tetragonal AgI, 2D sheet, layer number N = 1 | PBE+D3(BJ) | energy of cleavage 0.3 J m-2
WSeTe (P-3m1), sheet, 1 layer | PBE+D3(BJ) (remark: doubtful) | IP 5.3 eV
rock-salt AgCl (Fm-3m), (001) surface, 13.6 Å film | HSE03 | theoretical Eg (direct) 3.699 eV [experiment: bulk AgCl (Fm-3m): smallest direct gap 5.1 eV (roughly, at an unstated temperature, from the absorption edge)]
tetragonal PdZrCu2 (P4/mmm) | PBE (remark: doubtful: it includes the strain energy of another functional's geometry) | mixing enthalpy with respect to Pm-3m CuZr and Pm-3m CuPd -18.72 meV atom⁻¹
Sn2AgAu, (10-10)-oriented film, thickness ~7 Å, Pb replacing the outermost Sn atoms | PBE+D3 | DOS within ~0.2 eV of EF 0.603 states/eV per atom
monoclinic Pd3CoGe2Si2 (Pm) | SevenNet-0 (machine-learned potential) | K0 127 GPa
InAlN2 (Pmc21), (010) surface, 11.6 Å film | PBE | IP 5.1 eV
rhombohedral Al2PAs (R3m), (11-20) surface, d_slab = 9.9 Å | rSCAN | theoretical E_gap 1.2 eV
orthorhombic CdMg (Pmma), (110) surface, d_slab = 4.1 Å | PBE | average nearest-neighbor distance 2.997 angstrom | slab thickness between the outermost nuclei 3.185 angstrom | minimum interatomic distance 2.990 angstrom
κ-AlFe3C | r²SCAN | magnetization M 1.2 μ_B/atom
cubic Cu2Ni (Fm-3m), point defect Co_Ni, site fraction 1/8 | AM05 (remark: doubtful: the moment doesn't fit the electron count, so bands are partly filled on this k-mesh) | net spin magnetisation per cell 0.812 μ_B | largest atomic spin magnetic moment 1.159 μ_B
cubic BiIn (F-43m), (110) surface, d_slab = 9.5 Å | LDA | CBM depth below vacuum 4.1 eV
trigonal NaK2Cl3 (P-3m1), point defect K_i^{×}, -1.2% biaxial strain in the (0001) plane (cubic {111}), 24-atom supercell, referenced to the pure elements | SCAN (remark: doubtful: it includes the strain energy of another functional's geometry) | formation energy E_f 2.0 eV
Si7C (P-1), B substituting for C, 1 in 4 | WC (remark: doubtful: it includes the strain energy of another functional's geometry) | substitutional energy -0.8 eV
monoclinic Zn3CdSO3 (Pm), point defect Ga_Cd, biaxially strained by +1.5% in the ordered crystal's own (001) plane, 1 out of 4 | PBEsol | lattice constant a 5.555 angstrom | b lattice parameter 3.516 angstrom | lattice constant c 6.036 angstrom | average distance from the impurity site to the 4 nearest atoms 2.017 angstrom | change in average atomic volume -1.549 %
Al3GaSbAs3 (R3m) | PET-OMat-S (machine-learned potential) | mean atomic volume 25 Å³ per atom
Ge2STe (Cm), (010) surface, 9.9 Å film | PET-MAD-S 1.6 (machine-learned potential) | surface formation energy 0.4 J m-2
cubic Ga4As3P (P-43m), point defect Sb_P, site fraction 1/4 | PBE0@PBE | theoretical widest DOS gap near the Fermi level EF 2.071 eV | theoretical ε(lowest unoccupied) − ε(highest occupied) 2.071 eV [experiment: Ga4As3P (alloy, F-43m): band gap 1.72 eV (film, photoluminescence)]
trigonal K2Ge2CS (P3m1), (11-20) surface, d_slab = 5.2 Å | PBE+D3(BJ) (remark: doubtful: it includes the strain energy of another functional's geometry) | surface formation energy 0.1 J m-2
beta-Sn3N4 (P63/m), (0001) surface, d_slab = 8.6 Å | PBEsol | IP 5.8 eV [experiment: Sn3N4 (Fd-3m): ionisation energy 5.9 eV (film)]
monoclinic Ni3Pd2 (C2/m) | PET-OMat-S (machine-learned potential) | GH 61.41 GPa | Young's modulus (Voigt–Reuss–Hill average) 165.6 GPa | Poisson's ratio (Voigt–Reuss–Hill average) 0.348 | longitudinal acoustic velocity (polycrystalline average) 5.096 km s⁻¹ | transverse wave speed cT in a polycrystalline solid 2.459 km s⁻¹ | θD from the mean sound velocity 352.5 K
tetragonal HfGe2TiO8 (I-4) | PBEsol | average nearest-neighbor distance 1.828 angstrom | lattice constant a 4.776 angstrom | lattice constant c 10.36 angstrom
tetragonal V2Zr (I41/amd), ε_biaxial = +2.4%, strain plane (001) | PBEsol | lattice constant a 5.253 angstrom | lattice constant c 7.008 angstrom
cubic Ru (Fm-3m), point defect Zn_Ru, site fraction 1/27 | PBEsol | substitutional energy 0.0 eV